Computed values

Compound  Space group  System  Theory  Remark  Result  measured
Zn4Pd2GaAl  P-6m2, No. 187  -  GGA-PBEsol  -  volume per atom 15.2 A^3/atom  -
stannite-type Cu2CdSnTe4  -  uniaxial [001] strain of -0.8%  GGA-PBEsol  without LO-TO splitting  maximum zone-center phonon frequency (no LO-TO splitting) 185 cm^-1  unstrained Cu2CdSnTe4 (I-42m): highest zone-centre phonon = 196 cm⁻¹ (powder, Raman)
titania  C2/m, No. 12  -  GLLB-SC  -  calculated energy band gap 4.62 eV  TiO2 (anatase, I41/amd): band gap = 3.18 eV
V3Cr  P4/mmm, No. 123  -  DFT-LDA  -  volume per atom 12.1 A^3/atom  -
germanium monohydride  R-3m, No. 166  at the lattice parameters of SiH  CAM-B3LYP  -  calculated energy band gap 5.00 eV  -
Sc2CoAg  P4/mmm, No. 123  -  PET-OMat-S (machine-learned potential)  doubtful: it relaxed to a cell whose proportions differ from the given one's by over 8%  volume per atom 17.9 A^3/atom  -
Ba3In2O6  I4/mmm, No. 139  +3% shear deformation between [110] and [001]  BEEF-vdW  -  calculated minimum direct band gap 1.374 eV  -
beryllium selenide  P42/mnm, No. 136  -  DFT-LDA  -  volume per atom 17.3 A^3/atom  -
AgAl3As2Se2  P-4m2, No. 115  -  SevenNet-l3i5 (machine-learned potential)  -  volume per atom 24.6 A^3/atom  -
LuRhF6  R-3, No. 148  -  BLYP  -  ΔH_f -2.97 eV per atom  -
SnPt2Se6  P-3m1, No. 164  +1.5% biaxial strain in (0001), no Poisson relaxation  DFT-LDA  -  calculated energy band gap 0.00 eV  -
Nb2Ru3Co  R-3m, No. 166  -  HSE  -  ΔH_f 0.05 eV per atom  -